Computed values

[HSE06] TaSbSe5 (space group Pm), under an applied pressure of 12 GPa: theoretical energy band gap = 0.00 eV
[r²SCAN] Sr2ZrPbO6 (space group Fm-3m): theoretical energy band gap = 3.24 eV
[PBE] In3GaO6 (space group R3), +2.4% biaxial strain in the (0001) plane, other dimensions held: theoretical energy band gap = 0.79 eV
[HSE06@PBE] BaCdSbF (space group P4/nmm): theoretical energy band gap = 0.84 eV
[PBEsol] SnHgSTe (space group Pmm2): theoretical energy band gap = 0.00 eV
[GW (G0W0 from PBE)] GeSi3 (space group R3m): theoretical energy band gap = 1.04 eV
[r²SCAN+D3(BJ)] Sb2Se3 (antimony selenide) (space group Pnma), +2.25% biaxial strain parallel to (100): theoretical energy band gap = 1.04 eV [measured: unstrained Sb2Se3 (orthorhombic, Pnma): band gap 1.2 eV]
[PBEsol] ZrSe2 (zirconium diselenide), sheet: theoretical energy band gap = 0.32 eV
[HSE06] Ba2TiSnO6 (space group P4/mmm): theoretical energy band gap = 3.34 eV
[HSE06@PBE] MgTe (magnesium telluride) (space group Fm-3m), +1.5% biaxial strain parallel to (001): theoretical energy band gap = 0.96 eV [measured: unstrained MgTe (F-43m): band gap 3.67 eV (2 K)]
[PBEsol] MgNiH2 (space group P4/mmm), +3% (001) biaxial strain, out-of-plane dimension fixed: theoretical energy band gap = 0.00 eV
[HSE06@PBE] defect chalcopyrite CdGa2Te4 (space group I-4): theoretical energy band gap = 1.78 eV